Computed values

crystal	symmetry	system	theory	remark	result	experimental value
monoclinic TiHf₂C₃	P2/m, monoclinic	-	PW91	-	D(E) averaged from about 0.4 eV below to about 0.4 eV above E_F 0.150 states/eV per atom	-
TiN	I4/mmm	neutral Ti vacancy, under -1% of biaxial strain in the (001) plane, 32-atom cell	DFT (PBEsol)	-	D(E) averaged from about 0.4 eV below to about 0.4 eV above E_F 0.402 states/eV per atom	-
orthorhombic SnGe	Pmma, orthorhombic	-	RPBE+D3	-	D(E) averaged from about 0.4 eV below to about 0.4 eV above E_F 0.103 states/eV per atom	-
cubic FeAl₃Co₄	Im3̄m, cubic	-	DFT (r2SCAN)	-	D(E) averaged from about 0.4 eV below to about 0.4 eV above E_F 0.368 states/eV per atom; spin polarisation near the Fermi level 43.25 %; maximum spin magnetic moment on a single atom 2.853 μB	-
tetragonal InNi₂Sc₂	P4/mbm, tetragonal	neutral missing nickel atom, periodic cell with 30 atoms	DFT (PBE)	doubtful: the average over energy may be far from the value at the Fermi level itself, and can even change the other way	D(E) averaged from about 0.4 eV below to about 0.4 eV above E_F 0.737 states/eV per atom	-
TiNbRu4Al2	R-3m	-	DFT (r2SCAN)	-	D(E) averaged from about 0.4 eV below to about 0.4 eV above E_F 0.452 states/eV per atom	-
YCI	-	chlorine incorporated on the carbon sublattice in a sheet, 25% Cl doping	optB86b-vdW	-	D(E) averaged from about 0.4 eV below to about 0.4 eV above E_F 0.274 states/eV per atom	-
hexagonal NbTaP₂	P6̄m2, hexagonal	-	DFT (PBE)	-	D(E) averaged from about 0.4 eV below to about 0.4 eV above E_F 0.237 states/eV per atom	-
Pt3Pd2	C2/m	-	DFT-LDA	doubtful	D(E) averaged from about 0.4 eV below to about 0.4 eV above E_F 1.519 states/eV per atom	-
Sc3TiN4	Pm-3m	neutral N vacancy (next to 6 Sc), 32-atom cell	DFT (PBEsol)	-	D(E) averaged from about 0.4 eV below to about 0.4 eV above E_F 0.216 states/eV per atom	-
orthorhombic Pt₃Ru	Imm2, orthorhombic	-	DFT (r2SCAN)	-	D(E) averaged from about 0.4 eV below to about 0.4 eV above E_F 1.427 states/eV per atom	-
Hf2Zr4CN5	P3m1	neutral N vacancy (site 5 of 5), 36-atom cell	DFT (PBE)	-	D(E) averaged from about 0.4 eV below to about 0.4 eV above E_F 0.277 states/eV per atom	-
monoclinic Al₂ZrHf₅N₂	Cm, monoclinic	-	DFT (PBEsol)	-	D(E) averaged from about 0.4 eV below to about 0.4 eV above E_F 0.505 states/eV per atom	-
hexagonal tungsten carbide	P6̄m2, hexagonal	fluorine incorporated on the carbon sublattice, doped at 1 in 18, biaxially strained by -1.5% in the (0001) plane	DFT (PBEsol)	-	D(E) averaged from about 0.4 eV below to about 0.4 eV above E_F 0.185 states/eV per atom	-
monoclinic Ni₂Co₆Si₃Ge	Pm, monoclinic	-	DFT (PBEsol)	-	D(E) averaged from about 0.4 eV below to about 0.4 eV above E_F 0.903 states/eV per atom; spin polarisation near the Fermi level -14.17 %; maximum spin magnetic moment on a single atom 0.476 μB; mixing energy relative to Co₃NiGe₂ and Co₃NiSi₂ in the Pm structure 6.878 meV/atom	-
monoclinic Hf₂CN	P2/m, monoclinic	hydrogen incorporated on the nitrogen sublattice (site 1 of 2), 1 out of 6	DFT (r2SCAN)	-	D(E) averaged from about 0.4 eV below to about 0.4 eV above E_F 0.212 states/eV per atom	-
fcc gold	-	-	PW91	-	D(E) averaged from about 0.4 eV below to about 0.4 eV above E_F 0.303 states/eV per atom; shear modulus (VRH average) 21.01 GPa; modulus of elasticity (Hill average) 59.87 GPa; elastic constant C11 145.0 GPa; elastic constant C12 127.2 GPa	shear modulus 27 GPa (approximate value), Young's modulus 79 GPa, C11 192.9 GPa (fcc, single crystal, 298 K, adiabatic), C12 157 GPa (single crystal, 298 K, adiabatic)
monoclinic TiTa₃C₄	C2/m, monoclinic	sulfur incorporated on the carbon sublattice (next to 5 Ta and 1 Ti), 25% S doping	DFT (r2SCAN)	-	D(E) averaged from about 0.4 eV below to about 0.4 eV above E_F 0.393 states/eV per atom	-
HfZr4C2N3	Cm	neutral Zr interstitial, 30-atom cell	DFT (r2SCAN)	-	D(E) averaged from about 0.4 eV below to about 0.4 eV above E_F 0.264 states/eV per atom	-
Mg4AgAu3	Im-3m	-	DFT (PBEsol)	-	D(E) averaged from about 0.4 eV below to about 0.4 eV above E_F 0.286 states/eV per atom; highest Gamma-point phonon wavenumber of the calculated cell 264.0 1/cm; mixing energy relative to MgAu and MgAg in the Pm3̄m structure -5.330 meV/atom	-
PtNiCuAl3	R3m	Fe substituting for Ni, 1 in 4	r²SCAN+rVV10	-	D(E) averaged from about 0.4 eV below to about 0.4 eV above E_F 0.457 states/eV per atom; spin polarisation near the Fermi level -11.24 %; net spin magnetic moment per cell 3.673 μB; maximum spin magnetic moment on a single atom 3.178 μB	-
tetragonal Ru₃Nb	P4/mmm, tetragonal	ε_biaxial = -1.6%, strain plane (001)	DFT (PBE)	-	D(E) averaged from about 0.4 eV below to about 0.4 eV above E_F 1.106 states/eV per atom	-
tetragonal CuAlTi₂	P4/mmm, tetragonal	neutral interstitial nitrogen atom, periodic cell with 32 atoms	DFT (PBEsol)	-	D(E) averaged from about 0.4 eV below to about 0.4 eV above E_F 0.894 states/eV per atom	-
hexagonal MoTiS₄	P6̄m2, hexagonal	-	GFN1-xTB (tight binding)	doubtful: it relaxed to a cell whose proportions differ from the given one's by over 8%	D(E) averaged from about 0.4 eV below to about 0.4 eV above E_F 0.405 states/eV per atom	-
tetragonal Al₄Sr	I4/mmm, tetragonal	neutral missing strontium atom, periodic cell with 25 atoms	DFT (PBEsol)	-	D(E) averaged from about 0.4 eV below to about 0.4 eV above E_F 0.285 states/eV per atom	-
trigonal Ge₅Si₂C	P3m1, trigonal	-	LAK	-	D(E) averaged from about 0.4 eV below to about 0.4 eV above E_F 0.064 states/eV per atom	-
SnO	-	In substituting for Sn in a sheet, 25% In	DFT (r2SCAN)	doubtful: the average over energy may be far from the value at the Fermi level itself, and can even change the other way	D(E) averaged from about 0.4 eV below to about 0.4 eV above E_F 0.354 states/eV per atom	-
tetragonal zirconium nitride (ZrN)	I4/mmm, tetragonal	neutral missing nitrogen atom, -0.75% biaxial strain in the (001) plane, 32-atom supercell	DFT-LDA	-	D(E) averaged from about 0.4 eV below to about 0.4 eV above E_F 0.352 states/eV per atom	-
rhombohedral ZrHfC₂	R3̄m, rhombohedral	neutral zirconium on the hafnium site, periodic cell with 28 atoms	optB86b-vdW	-	D(E) averaged from about 0.4 eV below to about 0.4 eV above E_F 0.157 states/eV per atom	-
tetragonal PdIrGe	P4/nmm, tetragonal	zinc incorporated on the palladium sublattice, 1 out of 8	DFT (PBEsol)	-	D(E) averaged from about 0.4 eV below to about 0.4 eV above E_F 0.542 states/eV per atom	-
tetragonal AlRu₂Ta	P4/mmm, tetragonal	tin incorporated on the aluminum sublattice, 1 out of 8	DFT (PBE)	doubtful	D(E) averaged from about 0.4 eV below to about 0.4 eV above E_F 0.342 states/eV per atom	-
ZrTa7C8	P2/m	-	TPSS	-	D(E) averaged from about 0.4 eV below to about 0.4 eV above E_F 0.313 states/eV per atom	-